Computed values

- InAlO3 in R3, -0.5% biaxial strain in the (0001) plane: DFT (PBEsol) strain normal to the (0001) plane 0.332 %
- ordered TaGe0.5Si1.5 in C2, #5: DFT-LDA density of states within about 0.2 eV of the Fermi level 0.334 states/eV per atom
- LiHSbNbO6 in R3, #146: DFT (PBE) formation energy -1.69 eV per atom
- beta-quartz silicon dioxide, at 5 GPa: PET-OMAD-S+D3(BJ) (machine-learned potential) volume 13.2 Å³ per atom; vs measured: SiO2 (P6222) at ambient pressure: volume 13.23 Å³/atom (diffraction)
- Sc4AlGaN6 in P4/nmm, #129, -1.5% biaxial strain in the (100) plane: DFT (PBEsol) volume 10.3 Å³ per atom
- Ba2LaTaO6 in C2/m: PET-OMat-S (machine-learned potential) volume 16.6 Å³ per atom
- Sr3AsBi in Pm-3m: PBE+D3(BJ) bulk modulus 30 GPa
- ordered Sc0.5Al0.5N in P4/mmm, #123: LAK volume 10.2 Å³ per atom
- Cs2MnGe3O9 in P63/m: PBE+U largest spin moment on one atom 3.130 μB
- Y2AgGa in P4/mmm, at 3 GPa: PET-OMat-S (machine-learned potential) volume 22.6 Å³ per atom
- PZT 50/50 (Pb2ZrTiO6) in Amm2, #38: B3LYP calculated band gap 3.88 eV
- YAlN2 in P-4m2, #115: DFT (PBEsol) volume 13.9 Å³ per atom